{"compound": "tetragonal TaNb3", "space_group": "P4/nmm, no. 129", "system": "lattice fixed to that of TaW3", "method": "DFT (PBEsol)", "density of states within about 0.2 eV of the Fermi level [states/eV per atom]": 1.359}
{"compound": "tetragonal ZrAg5Sb", "space_group": "P4/mmm, no. 123", "method": "r2SCAN+SOC", "density of states within about 0.2 eV of the Fermi level [states/eV per atom]": 0.657}
{"compound": "LaSrSb2As2", "space_group": "Amm2", "method": "LDA+U", "remark": "doubtful", "density of states within about 0.2 eV of the Fermi level [states/eV per atom]": 0.359}
{"compound": "trigonal CGe2Si5", "space_group": "P3m1, no. 156", "system": "[11-20]–[1-100] shear strain: +1.5%", "method": "WC", "density of states within about 0.2 eV of the Fermi level [states/eV per atom]": 0.088}
{"compound": "Mg3Nd", "space_group": "Fm-3m", "method": "LDA+U", "density of states within about 0.2 eV of the Fermi level [states/eV per atom]": 1.722, "mean Fermi velocity [10⁵ m/s]": 1.490, "spin polarisation near the Fermi level [%]": 53.71, "largest spin moment on one atom [μB]": 3.643, "lab value": "ordered moment = 1.3 μB (for Nd, 2 K, neutron diffraction)"}
{"compound": "trigonal CoBi2O6", "space_group": "P-31m, no. 162", "system": "uniaxial strain ∥ [0001]: +1.6%", "method": "r2SCAN meta-GGA", "remark": "doubtful: two programs disagree under PBEsol", "density of states within about 0.2 eV of the Fermi level [states/eV per atom]": 0.286, "spin polarisation near the Fermi level [%]": -94.47, "largest spin moment on one atom [μB]": 2.710, "uniaxial stress, positive in tension [GPa]": 1.670}
{"compound": "Au3Sn", "space_group": "Pmmn", "method": "r2SCAN+SOC", "density of states within about 0.2 eV of the Fermi level [states/eV per atom]": 0.243}
{"compound": "Ta2GaC MAX phase", "space_group": "P63/mmc, no. 194", "system": "(0001) biaxial strain, ε = -2.4%", "method": "HSE06 hybrid DFT", "density of states within about 0.2 eV of the Fermi level [states/eV per atom]": 0.282, "energy relative to the unstrained cell [meV/atom]": 19.36, "mean in-plane stress, positive in tension [GPa]": -9.720}
{"compound": "trigonal Sn3S2Se2Te2", "space_group": "P3m1, no. 156", "system": "lattice fixed to that of Pt3S2Se2Te2", "method": "rev-vdW-DF2", "density of states within about 0.2 eV of the Fermi level [states/eV per atom]": 0.367}
{"compound": "cubic cobalt metal", "space_group": "Pm-3n, no. 223", "method": "AM05", "density of states within about 0.2 eV of the Fermi level [states/eV per atom]": 1.196, "spin polarisation near the Fermi level [%]": -76.95, "largest spin moment on one atom [μB]": 1.789, "lab value": "Co (P63/mmc): ordered moment = 1.71 μB (powder, for Co)"}
{"compound": "hexagonal HfNb2", "space_group": "P-6m2, no. 187", "method": "r2SCAN meta-GGA", "density of states within about 0.2 eV of the Fermi level [states/eV per atom]": 1.078, "mean Fermi velocity [10⁵ m/s]": 3.504, "Drude plasma energy (mean over directions) [eV]": 4.840, "Drude plasma energy (in the basal plane) [eV]": 4.881, "Drude plasma energy (along c) [eV]": 4.758, "resistivity times mean free path, ρλ (mean over directions) [10⁻¹⁶ Ω m²]": 9.448}
{"compound": "orthorhombic Nb3C", "space_group": "Immm, no. 71", "method": "DFT-LDA", "density of states within about 0.2 eV of the Fermi level [states/eV per atom]": 0.759, "mean Fermi velocity [10⁵ m/s]": 3.340}
{"compound": "NbPtZn", "space_group": "P-6m2", "method": "r2SCAN meta-GGA", "density of states within about 0.2 eV of the Fermi level [states/eV per atom]": 0.392, "mean Fermi velocity [10⁵ m/s]": 6.030, "Drude plasma energy (mean over directions) [eV]": 5.337, "Drude plasma energy (in the basal plane) [eV]": 4.061, "Drude plasma energy (along c) [eV]": 7.245, "resistivity times mean free path, ρλ (mean over directions) [10⁻¹⁶ Ω m²]": 11.63}
{"compound": "tetragonal In3SbSe2", "space_group": "I4/mmm, no. 139", "system": "uniaxial strain ∥ [110]: +1.6%", "method": "r2SCAN-L", "density of states within about 0.2 eV of the Fermi level [states/eV per atom]": 0.318, "energy relative to the unstrained cell [meV/atom]": 1.183, "uniaxial stress, positive in tension [GPa]": 1.058}
{"compound": "cubic GdFe2", "space_group": "F-43m, no. 216", "method": "MS-B86bl", "density of states within about 0.2 eV of the Fermi level [states/eV per atom]": 1.001, "spin polarisation near the Fermi level [%]": -55.41, "largest spin moment on one atom [μB]": 7.155}
{"compound": "orthorhombic ScAlSi", "space_group": "Cmcm, no. 63", "method": "WC", "density of states within about 0.2 eV of the Fermi level [states/eV per atom]": 0.320}
{"compound": "hexagonal Mn3Ge", "system": "(11-20) biaxial strain, ε = +2.4%", "method": "DFT-LDA", "density of states within about 0.2 eV of the Fermi level [states/eV per atom]": 1.478, "spin polarisation near the Fermi level [%]": -9.67, "largest spin moment on one atom [μB]": 2.754, "lab value": "unstrained Mn3Ge (hexagonal, P63/mmc): ordered moment = 2 μB (for Mn, neutron diffraction)"}
{"compound": "hexagonal hafnium disilicide", "space_group": "P6422, no. 181", "method": "PBEsol+SOC", "density of states within about 0.2 eV of the Fermi level [states/eV per atom]": 0.369}
{"compound": "tetragonal CoPd3", "space_group": "P4/mmm, no. 123", "system": "(001) biaxial strain, ε = -1%", "method": "PBEsol+SOC", "density of states within about 0.2 eV of the Fermi level [states/eV per atom]": 1.042, "largest spin moment on one atom [μB]": 1.989, "largest orbital moment on one atom, in size [μB]": 0.100, "lab value": "unstrained CoPd3 (alloy, Fm-3m): ordered moment = 2 μB (for Co, neutron diffuse scattering)"}
{"compound": "BaNi", "space_group": "P63/mmc", "method": "HSE06 hybrid DFT", "density of states within about 0.2 eV of the Fermi level [states/eV per atom]": 0.318, "shear modulus (Hill average) [GPa]": 13.05, "Young's modulus (Hill average) [GPa]": 34.75, "elastic constant C11 [GPa]": 49.11, "elastic constant C12 [GPa]": 29.10, "elastic constant C13 [GPa]": 21.12}
{"compound": "orthorhombic Ba2Cd2Au4ZnCu", "space_group": "C222, no. 21", "method": "DFT-LDA", "remark": "doubtful", "density of states within about 0.2 eV of the Fermi level [states/eV per atom]": 0.382}
{"compound": "tetragonal Ag4Li2InGa", "space_group": "P4/mmm, no. 123", "method": "r2SCAN meta-GGA", "density of states within about 0.2 eV of the Fermi level [states/eV per atom]": 0.270}
{"compound": "NiCoO2", "space_group": "R-3m", "system": "+2.4% biaxial strain in the (0001) plane", "method": "DFT (PBEsol)", "density of states within about 0.2 eV of the Fermi level [states/eV per atom]": 0.488, "mean Fermi velocity [10⁵ m/s]": 2.191, "energy relative to the unstrained cell [meV/atom]": 10.21, "mean in-plane stress, positive in tension [GPa]": 7.087}
{"compound": "orthorhombic W3TiC4", "space_group": "Cmm2, no. 35", "method": "DFT (PBEsol)", "density of states within about 0.2 eV of the Fermi level [states/eV per atom]": 0.614}
{"compound": "cubic Mn3Co", "space_group": "Pm-3m, no. 221", "method": "HSE06 hybrid DFT", "remark": "doubtful: a missing or small moment may come from starting with too little spin, or none", "density of states within about 0.2 eV of the Fermi level [states/eV per atom]": 0.627}
{"compound": "rhombohedral VNb4", "space_group": "R-3m, no. 166", "system": "lattice fixed to that of VMo4", "method": "HSEsol+SOC", "density of states within about 0.2 eV of the Fermi level [states/eV per atom]": 1.179}
{"compound": "orthorhombic TiNbGaAl", "space_group": "Pmmm, no. 47", "system": "(100) biaxial strain, ε = +2%", "method": "DFT (PBEsol)", "density of states within about 0.2 eV of the Fermi level [states/eV per atom]": 0.517, "mean Fermi velocity [10⁵ m/s]": 5.171, "energy relative to the unstrained cell [meV/atom]": 4.178, "mean in-plane stress, positive in tension [GPa]": 2.408}
{"compound": "tetragonal manganese disilicide", "space_group": "P4/mmm, no. 123", "method": "HSE06 hybrid DFT", "density of states within about 0.2 eV of the Fermi level [states/eV per atom]": 0.133, "spin polarisation near the Fermi level [%]": -67.88, "largest spin moment on one atom [μB]": 1.038}
{"compound": "cubic Ca2PdAu", "space_group": "Fm-3m, no. 225", "system": "(110) biaxial strain, ε = +1%", "method": "MS2", "density of states within about 0.2 eV of the Fermi level [states/eV per atom]": 0.442, "mean Fermi velocity [10⁵ m/s]": 7.179, "energy relative to the unstrained cell [meV/atom]": 1.294, "mean in-plane stress, positive in tension [GPa]": 0.887}
{"compound": "tetragonal Ca3Ir2Au", "space_group": "P4/mmm, no. 123", "method": "HSE06 hybrid DFT", "remark": "doubtful", "density of states within about 0.2 eV of the Fermi level [states/eV per atom]": 0.234}
{"compound": "AuIn2", "space_group": "Fm-3m", "system": "+1% biaxial strain in the (110) plane", "method": "DFT-LDA", "density of states within about 0.2 eV of the Fermi level [states/eV per atom]": 0.337, "mean Fermi velocity [10⁵ m/s]": 11.86, "energy relative to the unstrained cell [meV/atom]": 1.058, "mean in-plane stress, positive in tension [GPa]": 0.959}
{"compound": "orthorhombic Ti3GaC", "space_group": "Cmcm, no. 63", "method": "DFT-LDA", "density of states within about 0.2 eV of the Fermi level [states/eV per atom]": 0.717}